Computed values

According to EV93, monoclinic Cu2SiS3 (space group Cc) has a computed energy gap of 1.57 eV. In the lab, it shows a band gap of 2.56 eV (powder).
At the RS-DDH level, InWN3 (space group Pmc21) (on the lattice of YWN3) shows a computed energy gap of 1.14 eV.
At the LDA level, HfNiSi3 (space group P2/m) (+1.6% biaxial strain in the (100) plane) shows a computed energy gap of 0.00 eV.
At the HSE06 level, Li2TaBiO6 (space group R3, No. 146) (+4.5% [0001]/[11-20] shear strain) shows a computed energy gap of 2.89 eV.
According to LDA, Cu2MnGeS2Te2 (space group C2, No. 5) has a computed energy gap of 0.00 eV.
At the HSE06 level, CsS3 (space group P-1, No. 2) shows a computed energy gap of 2.57 eV.
According to DD-r2SCANH, YOF (space group R-3m, No. 166) (with the lattice vectors of BiOF) has a computed energy gap of 7.55 eV.
At the GGA-PBEsol level, AuNi2InSn4 (space group P-3m1) (-0.5% biaxial strain in the (11-20) plane) shows a computed energy gap of 0.00 eV.
According to HSE06, BaPdS3 (space group P63/mmc, No. 194) has a computed energy gap of 0.91 eV.
According to MVS, Mo3Cr5 (space group P4/mmm, No. 123) has a computed energy gap of 0.00 eV.
At the HSEsol level, YInPb2O7 (space group Imma, No. 74) shows a computed energy gap of 1.39 eV.
At the r²SCAN level, NbNi4Co (space group F-43m, No. 216) shows a computed energy gap of 0.00 eV.
According to HSEsol+SOC, Ti4TaC5 (space group I4/m, No. 87) (pressurized to 15 GPa) has a computed energy gap of 0.00 eV.
At the vdW-DF3-opt1 level, PdNiIn2Bi (space group P3m1) (+2.25% biaxial strain in the (10-10) plane, other dimensions held) shows a computed energy gap of 0.00 eV.
According to GGA-PBEsol, Na3Ag3As2 (space group R-3m, No. 166) (+3.6% strain along the [1-100] axis, no transverse cell relaxation) has a computed energy gap of 0.15 eV.
According to GGA-PBEsol, Sc3O (space group P6322, No. 182) (+1.5% (0001) biaxial strain, out-of-plane dimension fixed) has a computed energy gap of 0.00 eV.